Simulation summary

## Mo4Se3Te5 in Pm
r2SCAN+rVV10 results
remark: doubtful: the average over energy may be far from the value at the Fermi level itself, and can even change the other way
density of states N(E) averaged over approximately E$_{F}$ ± 0.4 eV: 0.285 states/eV per atom

## CoNi$_{3}$Si$_{8}$ in #65, +3% uniaxial strain parallel to [001]
vdW-DF results
density of states N(E) averaged over approximately E$_{F}$ ± 0.4 eV: 0.221 states/eV per atom

## HfZrMo4N6 in P312, +1% biaxial strain in the (0001) plane, other dimensions held
r2SCAN meta-GGA results
density of states N(E) averaged over approximately E$_{F}$ ± 0.4 eV: 0.307 states/eV per atom
E$_{strain}$: 4.566 meV/atom
direction-averaged in-plane stress σ$_{ip}$ (positive for tension): 6.686 GPa

## Hf3Si3N8 in R-3m, on the lattice of Ge3Si3N8
DFT (PBE) results
density of states N(E) averaged over approximately E$_{F}$ ± 0.4 eV: 0.054 states/eV per atom

## MoCo$_{2}$ in #194, using the TaCo$_{2}$ cell parameters
DFT (PBEsol) results
remark: doubtful
density of states N(E) averaged over approximately E$_{F}$ ± 0.4 eV: 1.522 states/eV per atom

## WMoAl10 in P312, -1% uniaxial strain along [11-20]
DFT (PBEsol) results
density of states N(E) averaged over approximately E$_{F}$ ± 0.4 eV: 0.190 states/eV per atom
E$_{strain}$: 1.087 meV/atom
uniaxial stress (+ tensile, − compressive): -2.249 GPa

## LaIBr in P-3m1, P-3m1 order with 10% unlike pairs
PBE+D3(BJ) results
remark: doubtful
density of states N(E) averaged over approximately E$_{F}$ ± 0.4 eV: 0.876 states/eV per atom

## Ir3Ge7-type trimolybdenum heptaantimonide, +1% uniaxial strain parallel to [111]
r2SCAN meta-GGA results
density of states N(E) averaged over approximately E$_{F}$ ± 0.4 eV: 0.816 states/eV per atom
E$_{strain}$: 1.129 meV/atom
uniaxial stress (+ tensile, − compressive): 1.683 GPa

## PtNiSi$_{2}$ in #26, +2.4% biaxial (010) strain at constant perpendicular cell length
DFT (PBE) results
remark: doubtful: the average over energy may be far from the value at the Fermi level itself, and can even change the other way
density of states N(E) averaged over approximately E$_{F}$ ± 0.4 eV: 0.301 states/eV per atom

## TaZr$_{2}$TiSi$_{8}$ in #38
LAK results
density of states N(E) averaged over approximately E$_{F}$ ± 0.4 eV: 0.341 states/eV per atom

## WReSe$_{4}$ in #11, at 2 gigapascals
optB88-vdW results
density of states N(E) averaged over approximately E$_{F}$ ± 0.4 eV: 0.330 states/eV per atom

## TaNb$_{2}$N$_{3}$ in #12, at 5 gigapascals
DFT (PBEsol) results
density of states N(E) averaged over approximately E$_{F}$ ± 0.4 eV: 0.407 states/eV per atom

## Nb$_{2}$TiHfO$_{8}$ in #47
DFT (PBE) results
density of states N(E) averaged over approximately E$_{F}$ ± 0.4 eV: 0.416 states/eV per atom
spin polarization P close to the Fermi level: 17.45 %
largest on-site spin moment: 0.280 Bohr magnetons

## ZrNb$_{5}$N$_{6}$ in #65, at 3 gigapascals
optB88-vdW results
density of states N(E) averaged over approximately E$_{F}$ ± 0.4 eV: 0.445 states/eV per atom

## ZrAl3-type MnPd$_{3}$, spin-restricted
DFT (PBE) results
density of states N(E) averaged over approximately E$_{F}$ ± 0.4 eV: 2.039 states/eV per atom
ΔE vs. FM start: 1644 meV per Mn atom

## Sr$_{4}$Fe$_{4}$O$_{11}$ in #65, -3% strain along the [001] axis, no transverse cell relaxation
DFT (PBEsol) results
density of states N(E) averaged over approximately E$_{F}$ ± 0.4 eV: 0.391 states/eV per atom
spin polarization P close to the Fermi level: -31.04 %
largest on-site spin moment: 2.645 Bohr magnetons
E$_{strain}$: 9.556 meV/atom
uniaxial stress (+ tensile, − compressive): -9.086 GPa
experimental value: unstrained Sr4Fe4O11 (orthorhombic oxygen-vacancy-ordered perovskite, Cmmm): ordered moment = 3.55 μB (powder, for Fe, neutron diffraction)

## Fe$_{8}$Co$_{7}$Ni in #123, (001) in-plane biaxial strain of -1%
WC results
density of states N(E) averaged over approximately E$_{F}$ ± 0.4 eV: 0.824 states/eV per atom
spin polarization P close to the Fermi level: -59.08 %
largest on-site spin moment: 2.826 Bohr magnetons

## TaIrO4 in Pmn21
DFT (PBEsol) results
density of states N(E) averaged over approximately E$_{F}$ ± 0.4 eV: 0.352 states/eV per atom

## Cr$_{3}$TaNb$_{2}$C$_{6}$ in #174
optB88-vdW results
density of states N(E) averaged over approximately E$_{F}$ ± 0.4 eV: 0.443 states/eV per atom

## MnFe2Pt2Ni7 in Pmmm
DFT (PBEsol) results
density of states N(E) averaged over approximately E$_{F}$ ± 0.4 eV: 0.851 states/eV per atom
spin polarization P close to the Fermi level: -35.52 %
largest on-site spin moment: 3.443 Bohr magnetons

## NbV$_{3}$O$_{8}$ in #65, strained +3.38% in shear between [001] and [010]
DFT (PBEsol) results
density of states N(E) averaged over approximately E$_{F}$ ± 0.4 eV: 0.446 states/eV per atom
spin polarization P close to the Fermi level: 80.99 %
largest on-site spin moment: 1.018 Bohr magnetons
E$_{strain}$: 4.631 meV/atom
shearing stress: 4.293 GPa

## Ga$_{2}$AlB$_{3}$Sb$_{6}$ in #156
DFT (PBE) results
density of states N(E) averaged over approximately E$_{F}$ ± 0.4 eV: 0.398 states/eV per atom

## In$_{3}$Cu$_{5}$O$_{4}$ in #12
PW91 results
density of states N(E) averaged over approximately E$_{F}$ ± 0.4 eV: 0.095 states/eV per atom

## WNb$_{3}$S$_{7}$Se in #156, (0001) in-plane biaxial strain of -0.5%
revTPSS results
remark: doubtful
density of states N(E) averaged over approximately E$_{F}$ ± 0.4 eV: 0.525 states/eV per atom